Simulation summary

[vdW-DF2] orthorhombic BiLa4SSe2 [Fmmm] (remark: doubtful: it includes the strain energy of another functional's geometry): formation energy from the elements = -1.75 eV per atom
[PET-OMat-S (machine-learned potential)] tetragonal Ca2S2Se2Sn [I4/mmm]: formation energy from the elements = -1.02 eV per atom
[SevenNet-l3i5 (machine-learned potential)] rutile germanium(IV) oxide [P4_2/mnm]: formation energy from the elements = -1.61 eV per atom; vs measured: formation enthalpy -580.1 kJ/mol, or -2.004 eV/atom (298.15 K)
[vdW-DF2] rhombohedral Al7Hg2Y3 [R-3m]: formation energy from the elements = -0.28 eV per atom
[PET-OMat-S (machine-learned potential)] tetragonal Ga4PdSc5 [P4/mmm]: formation energy from the elements = -0.65 eV per atom
[TM] triclinic C30H36Br2N2S4 [P-1] (remark: doubtful: it includes the strain energy of another functional's geometry): formation energy from the elements = -0.09 eV per atom
[rev-vdW-DF2] Lu2ScAlO6 [C2/m] (remark: doubtful: it includes the strain energy of another functional's geometry): formation energy from the elements = -3.57 eV per atom
[LAK] Ge3SSe2Te3 [P3m1] (remark: doubtful: it includes the strain energy of another functional's geometry): formation energy from the elements = 0.13 eV per atom
[LDA] In5Au2SnSb [Imm2] (remark: doubtful: it includes the strain energy of another functional's geometry): formation energy from the elements = -0.07 eV per atom
[PBEsol] tetragonal AgHgRbSe2 [I-4m2]: formation energy from the elements = -0.49 eV per atom
[GAM] trigonal AlAsIn2N2 [P3m1]: formation energy from the elements = 0.29 eV per atom
[HSE06] trigonal ordered PbZnS0.5Se1.5 [P3m1]: formation energy from the elements = -0.58 eV per atom
[r2SCAN] K2NiF4-type HfO4Sr2: formation energy from the elements = -3.52 eV per atom
[PBEsol] hexagonal CuIn2Ni2Pd [P-6m2]: formation energy from the elements = -0.07 eV per atom
[RPA@r²SCAN] tetragonal BaMg2P2 [I4/mmm]: formation energy from the elements = -1.11 eV per atom
[PET-OMat-S (machine-learned potential)] tetragonal Ni2Si2U [P4/nmm]: formation energy from the elements = -0.60 eV per atom
[PBEsol] monoclinic ordered AgBSTe0.5Se0.5 [C2]: formation energy from the elements = -0.11 eV per atom
[r2SCAN] rhombohedral BSbSe [R-3m] (remark: doubtful: it includes the strain energy of another functional's geometry): formation energy from the elements = 0.53 eV per atom
[HSE06] triclinic CoFe10Mn [P-1] (remark: doubtful): formation energy from the elements = -0.04 eV per atom
[MACE-MPA-0 (machine-learned potential)] tetragonal CrIr6V [P4/mmm]: formation energy from the elements = -0.35 eV per atom
[rVV10] trigonal S2Se2SnW [P-3m1]: formation energy from the elements = -0.31 eV per atom
[AM05] hexagonal AgNiSn2U2 [P-6m2] (remark: doubtful: it includes the strain energy of another functional's geometry): formation energy from the elements = -0.02 eV per atom
[SevenNet-0 (machine-learned potential)] triclinic O6RuScSr2 [P-1]: formation energy from the elements = -2.51 eV per atom
[PET-OMat-S (machine-learned potential)] tetragonal Cu2DyGa2 [I4/mmm]: formation energy from the elements = -0.41 eV per atom